PBEsol run on intermetallic MgSc2Pt2 (space group Immm, orthorhombic) finished: aggregate compressional wave velocity VP = 4.390 km s⁻¹, shear sound speed (polycrystalline) = 2.128 km s⁻¹, elastic Debye temperature θD = 269.3 K
HSE06 run on intermetallic Y3IrCu2Al3 (space group P-62m, hexagonal) finished: calculated electronic band gap = 0.00 eV
EAM (force field) run on intermetallic PtPd2 (space group Cmcm, orthorhombic), uniaxial strain ε = -1.5% along [001] finished: V/N = 14.6 Å³/atom
r2SCAN+D3(BJ) run on 2H-tungsten disulfide (space group P63/mmc, hexagonal), 2 GPa finished: minimum optical phonon frequency ω_min at the Γ point (imaginary modes negative) = 31.99 cm^-1, isotropic average of the lattice thermal conductivity tensor at room temperature = 136.7 W/m·K, κL perpendicular to c at room temperature = 201.5 W/m·K, c-axis phonon thermal conductivity κph at room temperature = 7.076 W/m·K, κl,avg (300 K, no isotope scattering) = 192.5 W/m·K [measured: WS2 (P63/mmc) at ambient pressure: thermal conductivity 53 W/(m K) (bilayer), thermal conductivity 124 W/(m K) (in the basal plane, 295 K), thermal conductivity 2.9 W/(m K) (along c, 295 K, frequency-domain thermoreflectance)]
r2SCAN run on Ga2Al3P2As3 (space group R3m), on the lattice of In2Al3P2As3 finished: average nearest-neighbor distance = 2.475 Å, average nearest-neighbor distance at the 4-coordinate Ga site = 2.494 Å
r2SCAN run on KCaAt3 (space group P63/mmc, hexagonal) finished: mass per unit volume = 4.774 g/cm³, average nearest-neighbor distance = 3.426 Å, lattice parameter along the a axis = 8.604 Å, c-axis lattice parameter = 7.695 Å, average nearest-neighbor distance at the 12-coordinate K site = 4.419 Å
r2SCAN run on Y2MnNi3Ge4 (yttrium manganese nickel germanide) (space group C222, orthorhombic) (remark: doubtful: a missing or small moment may come from starting with too little spin, or none) finished: density of states within about 0.4 eV of the Fermi energy = 0.579 states/eV per atom, arithmetic mean of the Voigt and Reuss shear moduli = 68.76 GPa, aggregate Young's modulus Y (VRH) = 175.6 GPa, highest Γ-point phonon frequency of the simulation cell = 323.3 cm^-1, energy of mixing ΔE_mix (reference states: YMn2Ge2 and YNi2Ge2, both in space group I4/mmm) = 76.59 meV atom⁻¹
HSE06+D3(BJ) run on Ta4C2Se2TeS (space group Cm, monoclinic) finished: V/N = 16.5 Å³/atom
PBEsol run on Ba2AuO2Cl (space group R-3m, rhombohedral) finished: bulk elastic modulus = 47 GPa
PBEsol run on IrAg2CuAl4 (space group P3m1), +1.6% uniaxial strain along [11-20] finished: density of states within about 0.2 eV of the Fermi energy = 0.237 states/eV per atom, E(ε) − E(0) = 1.743 meV atom⁻¹, stress along the uniaxial loading direction (positive for tension) = 2.224 GPa
MACE-MPA-0 (machine-learned potential) run on Mg2HgZnS4 (magnesium mercury zinc sulfide) (space group P3m1, trigonal) finished: bulk elastic modulus = 56 GPa
r2SCAN run on intermetallic Ta2NbV3Mn6 (space group Cmmm, orthorhombic) finished: longest V–neighbour distance in the first coordination sphere = 2.520 Å
PBEsol on HSE06 bands+SOC run on BeIn2SiN4 (space group I-42m) finished: directionally averaged electron mobility at room temperature = 566.1 cm2/V·s, electron mobility perpendicular to the c axis at room temperature = 560.0 cm2/V·s, c-axis electron mobility μn (300 K) = 578.4 cm2/V·s, Tr(μh)/3 at room temperature = 45.56 cm2/V·s, 300 K ab-plane hole mobility μh = 42.10 cm2/V·s, hole mobility along the c axis at room temperature = 52.47 cm2/V·s
WC run on intermetallic Ni3Ag (space group Pm-3m, cubic), fixed Ni3In cell finished: magnetization M = 0.39 Bohr magnetons per atom
WC run on aluminum vanadate (space group P2/c, monoclinic), 3 GPa finished: V/N = 9.0 Å³/atom
r2SCAN+rVV10 run on intermetallic Ta3MnRh4 (space group I4/mmm, tetragonal) (remark: doubtful: it includes the strain energy of another functional's geometry) finished: formation energy = -0.48 eV per atom
HSE06 run on intermetallic Nb3Pd2 (space group I4/mmm, tetragonal) finished: calculated electronic band gap = 0.00 eV
HISS+SOC run on PtAu3 (space group C2/m), +2.4% biaxial strain in the (001) plane finished: V/N = 16.9 Å³/atom
WC run on intermetallic Na2LiBi (space group P63/mmc, hexagonal) (remark: doubtful: so small a gap may close between the k-points) finished: calculated electronic band gap = 0.07 eV
r2SCAN run on LaNi2Ge2 (lanthanum nickel germanide) (space group I4/mmm, tetragonal) (remark: without LO-TO splitting) finished: top zone-centre optical mode = 235 cm^-1
HSE06 run on LaGaTeSe (space group Pmc21, orthorhombic) finished: V/N = 26.8 Å³/atom
PBEsol+DMFT run on TiSnTe2Se2 (space group C2) finished: largest screened d-shell local moment in the paramagnetic phase = 0.000 μ_B, maximum short-time (τ = 0) d-shell moment = 1.513 μ_B
HSE06+D3(BJ) run on CuSiTe3 (space group R-3) finished: formation energy = 0.02 eV per atom
HSE06 run on Pb3SnSe4 (space group R-3m), -1% biaxial strain in the (0001) plane finished: V/N = 28.6 Å³/atom